First-principles data

La2AuZn (P4/mmm) | GGA-PBE | ΘD (elastic) 177.4 K
NaCl-type SnTe | GGA-PBE | modulus of rigidity (Hill average) 27.64 GPa | VRH-averaged elastic modulus E 67.64 GPa | C11 115.1 GPa | C12 3.62 GPa | C44 16.56 GPa | Poisson's ratio (Hill) 0.224; vs lab value: shear modulus = 20.8 GPa (isotropic average of measured elastic constants), Young's modulus = 51.2 GPa (ultrasonic pulse echo), C11 = 109.3 GPa (298 K), C12 = 7.5 GPa (298 K), C44 = 11.33 GPa (rock salt, 300 K), Poisson's ratio = 0.267 (isotropic average of measured elastic constants)
TaSTe (I-4m2), (001) slab, 15.7 Å slab | r²SCAN | electronic density of states near the Fermi level (within about 0.2 eV) 0.517 states/eV per atom
CdPbSeTe (P3m1), (11-20) surface, 6.9 Å film | optB88-vdW | ionization energy 5.2 eV
AgBiSCl2 (Cmcm) | SevenNet-l3i5+D3(BJ) (machine-learned potential) | E_f -0.7 eV per atom
rock-salt LiCl (Fm-3m), neutral Cl vacancy, 32-atom cell | PBEsol+D3(BJ) | total spin magnetic moment of the cell 1 Bohr magnetons | highest spin magnetic moment among all atomic sites 0.023 Bohr magnetons
Cs2P3 (Fmmm) | GGA-PBEsol | a-axis lattice constant 9.356 angstrom | unit cell dimension b 9.893 angstrom | unit-cell edge length c 15.00 angstrom; vs lab value: a = 9.438 Å (diffraction, on the paper's own axes)
TiMoN2 (P-6m2), (11-20) surface, 8.7 Å film | PET-MAD-S 1.6 (machine-learned potential) | surface formation energy 2.3 J m-2
In3AlGa2P3As3 (P31m), (10-10) slab, 12.3 Å slab | r²SCAN | E_vac − E_CBM 3.8 eV
TiMo3CN (Imm2) | DFT-LDA | electronic density of states near the Fermi level (within about 0.2 eV) 0.506 states/eV per atom
ordered MgS0.5Se0.5 (P3m1), (11-20) slab, 4.1 Å slab | HSE06@PBE | calculated bandgap energy 4.2 eV
alpha-quartz SiO2 (P3221) | GGA-PBEsol | a-axis lattice constant 4.948 angstrom | unit-cell edge length c 5.441 angstrom | density 2.594 g/cm³ | mean nearest-neighbour distance 1.621 angstrom | minimum nearest-neighbour distance 1.621 angstrom; vs lab value: a = 4.91, c = 5.371 Å (α-quartz, natural mineral, XRD Rietveld), density = 2.65 g/cm³ (β-quartz (low-temperature form, trigonal), 293 K)
HfSSe (P3m1), sheet, 5 layers | DFT-LDA (remark: doubtful) | E_vac − E_CBM 5.4 eV
ordered CuI0.75Br0.25 (P-43m) | GGA-PBEsol | density 5.937 g/cm³ | mean nearest-neighbour distance 2.499 angstrom | a-axis lattice constant 5.847 angstrom | average distance from I to its 4 nearest neighbors 2.555 angstrom | average distance from Br to its 4 nearest neighbors 2.466 angstrom
NaAgO (F-43m), (110) slab, 6.0 Å slab | HSEsol | calculated Eg (direct) 1.381 eV
BiSb5Se9, 2D slab | HSE | ionization energy 5.7 eV
AgZn2 (P63/mmc), Ga_Zn center (6-fold site), Ga doping level: 12.5% | r²SCAN (remark: doubtful: the k-mesh, or the interpolation on it, may be too coarse) | a-axis lattice constant 5.061 angstrom | unit-cell edge length c 8.255 angstrom | average of the 6 shortest interatomic distances from the doping site 2.574 angstrom
bcc V | GGA-PBE | electronic density of states near the Fermi level (within about 0.4 eV) 1.632 states/eV per atom | direction-averaged Drude plasma frequency 8.066 eV | ρ0λ averaged over transport directions 3.503 10⁻¹⁶ Ω m²; vs lab value: plasma energy = 5.2 eV
rock-salt NaBr (Fm-3m), (110) slab, 6.4 Å slab | PBE+D4 | E_vac − E_CBM 2.3 eV; vs lab value: NaBr (Fm-3m): electron affinity = 0.4 eV (experimental parameter quoted from the review by Poole et al.)
zinc-blende BP, (110) slab, 6.4 Å slab | DFT-LDA | surface formation energy 2.4 J m-2
eta-AuSn4 (Ccce) | GGA-PBEsol | average volume per atom 25 Å^3/atom; vs lab value: AuSn4 (Aea2): volume = 24.84 Å³/atom (diffraction)
TiCo2Al (P4/mmm), neutral V_Al center, 32-atom simulation cell | GGA-PBEsol | electronic density of states near the Fermi level (within about 0.4 eV) 0.603 states/eV per atom
Pt3PdGe2Si2 (Pm), Al_Ge center (next to 2 Ge, 2 Pd and 4 Pt), Al doping level: 25% | r²SCAN | a-axis lattice constant 5.640 angstrom | unit cell dimension b 3.616 angstrom | unit-cell edge length c 6.112 angstrom | average of the 8 shortest interatomic distances from the doping site 2.659 angstrom | per-atom volume change ΔV/V0 -0.960 %
Hf3NbO8 (I-42m) | GGA-PBEsol (remark: doubtful) | electronic density of states near the Fermi level (within about 0.4 eV) 0.339 states/eV per atom